MACE-MPA-0 (machine-learned potential) gives CdZnAl4O8 (space group F-43m) a longitudinal speed of sound in a polycrystal of 7.589 km/s, a transverse speed of sound in a polycrystal of 3.970 km/s and an elastic Debye temperature of 608.2 K.
PET-MAD-S 1.6 (machine-learned potential) predicts that CsCl-type LaAg (space group Pm-3m) has a longitudinal speed of sound in a polycrystal of 2.885 km/s, a transverse speed of sound in a polycrystal of 1.054 km/s and an elastic Debye temperature of 118.2 K. As measured, LaAg (Pm-3m) has a Debye temperature of 125 K (cubic, calorimetric).
PET-OMat-S (machine-learned potential) gives SnLiMg (space group F-43m, no. 216) a longitudinal speed of sound in a polycrystal of 3.954 km/s, a transverse speed of sound in a polycrystal of 1.782 km/s and an elastic Debye temperature of 213.9 K.
MACE-MPA-0 (machine-learned potential) gives GaAgCs<sub>2</sub>F<sub>6</sub> (space group Fm-3m, no. 225) a longitudinal speed of sound in a polycrystal of 3.177 km/s, a transverse speed of sound in a polycrystal of 1.415 km/s and an elastic Debye temperature of 180.8 K.
MACE-MPA-0 (machine-learned potential) predicts that B1 HfN has a longitudinal speed of sound in a polycrystal of 5.757 km/s, a transverse speed of sound in a polycrystal of 3.061 km/s and an elastic Debye temperature of 449.2 K. As measured, HfN (Fm-3m) has a Debye temperature of 421 K (calorimetric).
MACE-MPA-0 (machine-learned potential) predicts that Co<sub>2</sub>ZnSe<sub>4</sub> (space group Fd-3m, no. 227) has a longitudinal speed of sound in a polycrystal of 4.719 km/s, a transverse speed of sound in a polycrystal of 2.483 km/s and an elastic Debye temperature of 309.3 K.
GGA-PBEsol gives CaB<sub>6</sub> (space group Pm-3m, no. 221) a longitudinal speed of sound in a polycrystal of 10.33 km/s, a transverse speed of sound in a polycrystal of 5.820 km/s and an elastic Debye temperature of 893.4 K. As measured, it has a Debye temperature of 1085 K.
CHGNet 0.3.0 (machine-learned potential) predicts that CdO (space group Fm-3m) has a longitudinal speed of sound in a polycrystal of 4.371 km/s, a transverse speed of sound in a polycrystal of 2.082 km/s and an elastic Debye temperature of 291.8 K. In the lab, it shows a Debye temperature of 415 K (cubic).
PBE+U gives GeCO<sub>4</sub> (space group F-43m, no. 216) a longitudinal speed of sound in a polycrystal of 8.037 km/s, a transverse speed of sound in a polycrystal of 2.446 km/s and an elastic Debye temperature of 332.3 K.
PET-OMat-S+D3(BJ) (machine-learned potential) gives CdLu<sub>2</sub>S<sub>4</sub> (space group Fd-3m, no. 227) a longitudinal speed of sound in a polycrystal of 4.197 km/s, a transverse speed of sound in a polycrystal of 2.010 km/s and an elastic Debye temperature of 234.2 K.
GGA-PBEsol predicts that Ga<sub>3</sub>PAs<sub>2</sub> (space group Imm2, no. 44) has a longitudinal speed of sound in a polycrystal of 5.242 km/s, a transverse speed of sound in a polycrystal of 3.060 km/s and an elastic Debye temperature of 361.9 K.
PET-OMat-S (machine-learned potential) gives cubic HfO2 (space group Fm-3m) a longitudinal speed of sound in a polycrystal of 6.127 km/s, a transverse speed of sound in a polycrystal of 3.294 km/s and an elastic Debye temperature of 494.3 K. When HfO2 (P21/c) is measured, the Debye temperature is 484 K (polycrystal, from elastic constants, from sonic-resonance elastic moduli).
MACE-MPA-0 (machine-learned potential) gives Cu<sub>3</sub>Mn (space group Pm-3m, no. 221) (remark: not the ground state) a longitudinal speed of sound in a polycrystal of 4.802 km/s, a transverse speed of sound in a polycrystal of 2.368 km/s and an elastic Debye temperature of 339.2 K.
GGA-PBEsol gives rock-salt ZnTe (space group Fm-3m) a longitudinal speed of sound in a polycrystal of 3.733 km/s, a transverse speed of sound in a polycrystal of 1.881 km/s and an elastic Debye temperature of 222.5 K. When ZnTe (F-43m) is measured, the longitudinal speed of sound is 3.8 km/s (298 K) and the Debye temperature is 223 K.
PET-OMat-S (machine-learned potential) gives vacancy-ordered double perovskite Cs2SnCl6 (space group Fm-3m) a longitudinal speed of sound in a polycrystal of 2.094 km/s, a transverse speed of sound in a polycrystal of 1.169 km/s and an elastic Debye temperature of 119.0 K.
GGA-PBEsol gives AlPdLi<sub>2</sub> (space group F-43m, no. 216) a longitudinal speed of sound in a polycrystal of 5.219 km/s, a transverse speed of sound in a polycrystal of 2.791 km/s and an elastic Debye temperature of 386.0 K.
SevenNet-l3i5 (machine-learned potential) predicts that V<sub>4</sub>CN<sub>3</sub> (space group Pm-3m, no. 221) has a longitudinal speed of sound in a polycrystal of 8.170 km/s, a transverse speed of sound in a polycrystal of 3.328 km/s and an elastic Debye temperature of 543.5 K.
PET-OMAD-S (machine-learned potential) gives NbVRb<sub>2</sub>O<sub>6</sub> (space group Fm-3m, no. 225) a longitudinal speed of sound in a polycrystal of 7.683 km/s, a transverse speed of sound in a polycrystal of 4.549 km/s and an elastic Debye temperature of 652.9 K.
SevenNet-0 (machine-learned potential) predicts that Ag<sub>2</sub>SiF<sub>6</sub> (space group Fm-3m, no. 225) has a longitudinal speed of sound in a polycrystal of 2.568 km/s, a transverse speed of sound in a polycrystal of 1.102 km/s and an elastic Debye temperature of 155.2 K.
GGA-PBEsol predicts that wurtzite Si<sub>0.5</sub>Ge<sub>0.5</sub> has a longitudinal speed of sound in a polycrystal of 6.319 km/s, a transverse speed of sound in a polycrystal of 3.800 km/s and an elastic Debye temperature of 452.0 K.
GGA-PBE predicts that MgCu2-type Al<sub>2</sub>Sr has a longitudinal speed of sound in a polycrystal of 5.446 km/s, a transverse speed of sound in a polycrystal of 3.369 km/s and an elastic Debye temperature of 385.0 K.
PET-MAD-S 1.6+D3(BJ) (machine-learned potential) gives HgLiP (space group F-43m, no. 216) a longitudinal speed of sound in a polycrystal of 3.829 km/s, a transverse speed of sound in a polycrystal of 2.172 km/s and an elastic Debye temperature of 271.6 K.
GGA-PBEsol gives bct Sn (space group I4/mmm, no. 139) (started as I4/mmm) a longitudinal speed of sound in a polycrystal of 3.102 km/s, a transverse speed of sound in a polycrystal of 1.287 km/s and an elastic Debye temperature of 146.0 K. Measurements on Sn (I41/amd) find a longitudinal speed of sound of 3380 m/s (293 K) and a transverse speed of sound of 1740 m/s. Measurements on Sn (phase not stated) find a Debye temperature of 200 K (low-temperature limit).
PET-MAD-S 1.6 (machine-learned potential) predicts that CsCl-type PbLi has a longitudinal speed of sound in a polycrystal of 2.482 km/s, a transverse speed of sound in a polycrystal of 1.133 km/s and an elastic Debye temperature of 135.2 K.
Stillinger-Weber (force field) gives Hg4SeTe3 (space group P-43m) a longitudinal speed of sound in a polycrystal of 2.820 km/s, a transverse speed of sound in a polycrystal of 1.368 km/s and an elastic Debye temperature of 143.8 K.
DFT-LDA gives B1 InN a longitudinal speed of sound in a polycrystal of 6.230 km/s, a transverse speed of sound in a polycrystal of 3.564 km/s and an elastic Debye temperature of 509.4 K. In the lab, InN (wurtzite, P63mc) shows a Debye temperature of 660 K (calorimetric, calorimetry).
SevenNet-l3i5 (machine-learned potential) predicts that RuZrBa<sub>2</sub>O<sub>6</sub> (space group Fm-3m, no. 225) (on the lattice of Ba2TiRuO6) has a longitudinal speed of sound in a polycrystal of 6.925 km/s, a transverse speed of sound in a polycrystal of 3.636 km/s and an elastic Debye temperature of 511.8 K.
GGA-PBEsol predicts that CoRhLu (space group Imma, no. 74) has a longitudinal speed of sound in a polycrystal of 4.270 km/s, a transverse speed of sound in a polycrystal of 2.210 km/s and an elastic Debye temperature of 296.8 K.
MACE-MPA-0 (machine-learned potential) gives rock salt NaCl (space group Fm-3m, no. 225) a longitudinal speed of sound in a polycrystal of 4.347 km/s, a transverse speed of sound in a polycrystal of 2.588 km/s and an elastic Debye temperature of 298.6 K. In the lab, it shows a longitudinal speed of sound of 4.57 km/s (halite, polycrystal, pore-free evaporite rock, mean value), a transverse speed of sound of 2.59 km/s (halite) and a Debye temperature of 281 K (representative value).
MACE-MPA-0 (machine-learned potential) gives Sr2ZrSnO6 (space group Fm-3m) (on the lattice of Ba2ZrSnO6) a longitudinal speed of sound in a polycrystal of 6.398 km/s, a transverse speed of sound in a polycrystal of 3.758 km/s and an elastic Debye temperature of 502.9 K.
DFT-LDA predicts that cubic GeTe (space group Fm-3m) has a longitudinal speed of sound in a polycrystal of 4.317 km/s, a transverse speed of sound in a polycrystal of 2.713 km/s and an elastic Debye temperature of 302.3 K. As measured, GeTe (R3m) has a longitudinal speed of sound of 3.3 km/s (polycrystal, resonant ultrasound spectroscopy), a transverse speed of sound of 1.8 km/s (polycrystal, resonant ultrasound spectroscopy) and a Debye temperature of 166 K (calorimetric, from liquid-helium-range heat capacity).
SevenNet-l3i5 (machine-learned potential) gives ZnAgAs (space group F-43m, no. 216) a longitudinal speed of sound in a polycrystal of 3.331 km/s, a transverse speed of sound in a polycrystal of 0.941 km/s and an elastic Debye temperature of 117.1 K.